PtS2O8 (space group C2/m)
functional: HSE06
calculated band gap: 3.54 eV

Fe2Sn (space group P-3m1)
functional: LDA
volume: 13.7 Å³/atom
experimental value: Fe2Sn (P63/mmc): volume = 13.45 Å³/atom (diffraction)

PbHg3Te4 (space group Pm)
functional: PBEsol
volume: 37.4 Å³/atom

HfW2N (space group P4/nmm), constrained to the HfTa2N lattice
functional: PET-OMAD-S (machine-learned potential)
bulk modulus: 203 GPa

CoNi4Ru2Al4 (space group P3m1), +0.75% shear strain between [11-20] and [1-100]
functional: r2SCAN
calculated band gap: 0.00 eV

Ag7Ga (space group Fmmm)
functional: PET-OMAD-S (machine-learned potential)
bulk modulus: 110 GPa

Co5Al (space group P-62m), +1% biaxial strain in the (0001) plane
functional: PET-OMat-S (machine-learned potential)
energy relative to the unstrained cell: 2.562 meV/atom
mean in-plane stress, positive in tension: 3.574 GPa

UNCl (space group P4/nmm), +1% uniaxial strain parallel to [001]
functional: PBEsol
remark: doubtful
density of states within about 0.2 eV of the Fermi level: 1.754 states/eV per atom
spin polarisation near the Fermi level: 98.86 %

Zr4CoRh5Sn4 (space group Pm)
functional: r2SCAN
remark: doubtful: the average over energy may be far from the value at the Fermi level itself, and can even change the other way
density of states within about 0.4 eV of the Fermi level: 0.419 states/eV per atom

α-tetrathiafulvalene (C6H4S4), pressure: 1.5 GPa
functional: r²SCAN+D3(BJ)
remark: doubtful
mean electron effective mass: 1.17 m_e

Fe2CoNi (space group P4/mmm), biaxially strained by -4.5% in the (110) plane
functional: LDA (VWN)
density of states within about 0.2 eV of the Fermi level: 1.134 states/eV per atom
mean Fermi velocity: 2.436 10⁵ m/s
spin polarisation near the Fermi level: -59.04 %
largest spin moment on one atom: 2.506 μB

CuSn2 (space group Fm-3m)
functional: PBEsol
volume: 21.8 Å³/atom